Al4TeSeS2 [P3m1]
functional: PBEsol+D3(BJ)+SOC
remark: without LO-TO splitting
ω_max(Γ): 469 cm⁻¹

ordered Sn0.5Si0.5O2 [C2]
functional: PBE+D3
calculated minimum direct band gap: 3.053 eV

rutile germania [P42/mnm], (001) in-plane biaxial strain of +2.25%
functional: DFT-PBE
remark: doubtful
static dielectric constant: 19.0
measured: unstrained GeO2 (P42/mnm): static permittivity 14.5 (single crystal, in the basal plane, infrared reflectance)

In3PAs2 [I-4m2]
functional: GFN1-xTB (tight binding)
B_0: 57 GPa

B2NP [P3m1], +3% [0001] uniaxial strain, lateral dimensions fixed
functional: DFT-PBEsol
average nearest-neighbor distance ⟨d_NN⟩: 1.710 angstrom
d_min(P–first shell): 1.855 angstrom
longest P–neighbour distance in the first coordination sphere: 2.042 angstrom

AuI [P42/ncm]
functional: DFT (LDA)
V/N: 29.4 Å^3/atom
measured: volume 32.48 Å³/atom (diffraction)

CdCl2, sheet
functional: hybrid DFT (HSE06)
EA: 3.92 eV

TiAl [Pmmm], Pmmm order
functional: DFT-PBE
V/N: 16.8 Å^3/atom

4H-germanium [P63/mmc], (10-10) in-plane biaxial strain of +3%
functional: DFT (LDA)
V/N: 22.9 Å^3/atom
measured: unstrained Ge (Fd-3m): volume 22.64 Å³/atom (298 K, diffraction)

Ti2HfCN2 [P3m1], (11-20) in-plane biaxial strain of -3%
functional: DFT-PBE
V/N: 10.1 Å^3/atom

CdZnSSe [P3m1], (0001) in-plane biaxial strain of -3%
functional: Stillinger-Weber (force field)
strain energy E_s: 17.93 meV/atom
average in-plane stress (σ_xx + σ_yy)/2 (tensile > 0): -4.130 GPa

HfCoP [Pnma]
functional: DFT-PBE
V/N: 13.6 Å^3/atom

titanium dioxide [Pbcn], lattice parameters set to GeO2 values
functional: PET-OMat-S (machine-learned potential)
B_0: 296 GPa
measured: unstrained TiO2 (Pbcn): bulk modulus 206 GPa (quasi-hydrostatic compression in a laser-heated diamond anvil cell)

aluminum tantalate [C2/m]
functional: DFT-PBEsol
lattice constant a: 12.17 angstrom
b-axis length: 3.785 angstrom
lattice parameter c: 6.458 angstrom
ρ_calc: 6.376 g/cm^3
average nearest-neighbor distance ⟨d_NN⟩: 1.868 angstrom
β (conventional cell): 107.7 °
measured: a = 12.135, b = 3.776, c = 6.449 Å (database entry for the structure in Z. Anorg. Allg. Chem. 596, on the paper's own axes); AlTaO4 (alumotantite, Pbcn): density 7.47 g/cm³

ScB3N4 [P-6m2], on the lattice of AlB3N4
functional: r2SCAN+rVV10
calculated E_g: 0.00 eV

ZnAuAlO4 [R3m]
functional: PET-OMat-S (machine-learned potential)
V/N: 11.7 Å^3/atom

NiAs-type AlP [P63/mmc], +0.5% biaxial strain in the (0001) plane
functional: DFT (LDA)
lowest Γ-point phonon frequency excluding acoustic modes (imaginary reported as negative): 185.4 cm⁻¹

Mg4GdCu [Cmmm]
functional: PBE+U
V/N: 22.6 Å^3/atom

LiPO2 [R-3m]
functional: DFT-PBE
E_form: -1.09 eV per atom

ordered Cd0.5Zn0.5O [P3m1], (0001) in-plane biaxial strain of -1%
functional: MACE-MPA-0+D3(BJ) (machine-learned potential)
strain energy E_s: 1.281 meV/atom
average in-plane stress (σ_xx + σ_yy)/2 (tensile > 0): -1.454 GPa

Ni3Sn4 [C2/m]
functional: DFT-PBEsol
lattice constant a: 12.10 angstrom
b-axis length: 4.033 angstrom
lattice parameter c: 5.180 angstrom
ρ_calc: 8.868 g/cm^3
average nearest-neighbor distance ⟨d_NN⟩: 2.568 angstrom
β (conventional cell): 105.2 °
measured: a = 12.214, b = 4.06, c = 5.219 Å (diffraction, on the paper's own axes), density 8.64 g/cm³

copper(II) bromide, sheet
functional: PET-OMat-S (machine-learned potential)
lowest Γ-point phonon frequency excluding acoustic modes (imaginary reported as negative): -35.10 cm⁻¹

GaInO3 [Cm]
functional: MACE-MPA-0+D3(BJ) (machine-learned potential)
V/N: 12.4 Å^3/atom
measured: GaInO3 (P63/mmc): volume 11.42 Å³/atom (diffraction)

Ga2SeS [P-6m2]
functional: DFT (LDA)
E_form: -0.69 eV per atom

IrCoAl2 [P4/mmm]
functional: DFT-PBE
net magnetization: 0.06 Bohr magnetons per atom

yttrium niobate [P2/c], (010)-plane biaxial strain: +1.5%, cell clamped out of plane
functional: PET-OMat-S+D3(BJ) (machine-learned potential)
strain energy E_s: 6.837 meV/atom
average in-plane stress (σ_xx + σ_yy)/2 (tensile > 0): 5.688 GPa

K4CdP2 [R-3m]
functional: DFT (LDA)
remark: without LO-TO splitting
ω_max(Γ): 355 cm⁻¹
measured: highest zone-centre phonon 355 cm⁻¹ (powder, far-infrared absorption)

ordered Sn0.2Si0.3Ge0.5 [Imm2]
functional: DFT (LDA)
remark: doubtful: the gap is so narrow that the bands may be inverted
hole effective mass (harmonic mean over directions): 0.099 mₑ

YAu3 [Pm-3m]
functional: DFT (LDA)
B_0: 132 GPa

Ti3GeO8 [Cm], (100)-plane biaxial strain: +3%, cell clamped out of plane
functional: PET-OMat-S+D3(BJ) (machine-learned potential)
strain energy E_s: 26.77 meV/atom
average in-plane stress (σ_xx + σ_yy)/2 (tensile > 0): 11.52 GPa

Ti6IrCu [Pm-3]
functional: DFT-PBEsol
calculated E_g: 0.00 eV

NiPtCuAl [F-43m]
functional: DFT (r2SCAN)
density of states N(E) averaged over approximately E_F ± 0.2 eV: 0.483 states/eV per atom
Fermi-surface average of v_F: 6.637 10⁵ m/s